Calculated properties

Compound & Space group & System & Method & Remark & Calculated band-gap energy [eV] & expt. \\
\hline
VGaO$_4$ & P2/c & - & HSE06 & - & 2.84 & - \\
Zr$_3$HfCN$_3$ & P3m1 & - & HISS+SOC & - & 0.00 & - \\
Mo$_3$Nb$_2$Zr & P4/mmm & - & PBEsol & - & 0.00 & - \\
CaZn2GaAl & Imm2 & - & HSE12+SOC & - & 0.00 & - \\
GeSi$_2$ & I4$_1$/amd & +2.4% (001) biaxial strain & GFN1-xTB (tight binding) & doubtful: the gap is so narrow that the bands may be crossed or inverted & 0.11 & - \\
Pb$_2$ClF$_5$ & I4mm & - & PBEsol & - & 1.73 & - \\
AlCuMo$_3$Nb$_3$ & Pmm2 & - & HSE06 & - & 0.00 & - \\
MgRb$_2$H$_4$ & I4/mmm & in the Cs$_2$MgH$_4$ lattice & r2SCAN & - & 3.53 & - \\
GaNi$_2$Fe$_2$ & R-3m & - & PBEsol+DMFT & - & 0.00 & - \\
AuCuLu$_{10}$ & I4/mmm & uniaxial strain ∥ [001]: +2.4% & HSE06 & - & 0.00 & - \\
La2NiZn & Amm2 & at 1.5 GPa & OFR2 & - & 0.00 & - \\
zincblende BP & - & under biaxial strain of -3% in the (110) plane, other dimensions fixed & HSE06 & - & 1.61 & unstrained BP (adamantine, F-43m): band gap 2.0 eV (300 K) \\
ZnRhHf$_4$ & P4/mmm & +3% (001) biaxial strain & r²SCAN+SOC & - & 0.00 & - \\
β-cristobalite SiO2 & I-42d & -0.8% biaxial strain in the (001) plane & MS2 & - & 6.27 & unstrained SiO2 (phase not stated): band gap 8.95 eV \\
SnMoSSe$_3$ & P3m1 & external pressure of 1.5 GPa & HSE06 & - & 0.00 & - \\
Sn$_2$Sb$_2$Se$_5$ & Cm & - & HSE06 & - & 0.00 & - \\
TiAgCuFr$_2$Se$_4$ & C222 & - & r2SCAN & - & 1.61 & - \\
VSc$_3$O$_4$Cl$_4$ & Fmm2 & - & HSE06+D3(BJ) & - & 3.32 & - \\
Pt$_2$Zr$_2$Ca & I4/mmm & - & HISS & - & 0.00 & - \\
Ga$_2$AlAu$_3$O$_6$ & C2/m & - & HSE06 & - & 1.36 & - \\
InPt$_2$Ba & R-3m & - & HSE06 & - & 0.00 & - \\
PdTiB & P-3m1 & - & HISS & - & 0.00 & - \\
MgCaSe$_2$ & P4/mmm & -0.5% (100) biaxial strain & PBEsol+D3 & - & 1.32 & - \\
Sn$_2$Se$_3$ & C2/m & - & HSE12s & - & 0.00 & - \\
La4RuIr & Cmmm & - & PBEsol+DMFT & - & 0.00 & - \\
Au$_2$BaSiTe$_3$Se & P1 & uniaxial strain ∥ [100]: -1.6% & evGW0@r²SCAN & - & 1.59 & - \\
SnCs$_2$Cl$_2$I$_2$ & I4/mmm & +0.8% (100) biaxial strain & PBEsol & - & 1.34 & unstrained SnCs2Cl2I2 (I4/mmm): optical gap 2.62 eV \\
SnTiSe$_4$ & C2/m & -1.2% (100) biaxial strain & HSE06+D3(BJ) & - & 0.00 & - \\
ZnPb$_5$MgTe$_7$ & R3m & in the MgCd$_5$ZnTe$_7$ lattice & PBEsol & doubtful: the gap is so narrow that the bands may be crossed or inverted & 0.11 & - \\
Cs$_2$TeI$_6$ & Fm-3m & - & HSE06 & - & 2.07 & optical gap 1.59 eV (approximate, UV-visible diffuse reflectance) \\
ordered GeS$_{0.25}$Se$_{0.25}$Te$_{0.5}$ & R3m & - & HLE17 & - & 0.78 & - \\
GaTi$_2$HfB & P4/mmm & - & r²SCAN+SOC & - & 0.00 & - \\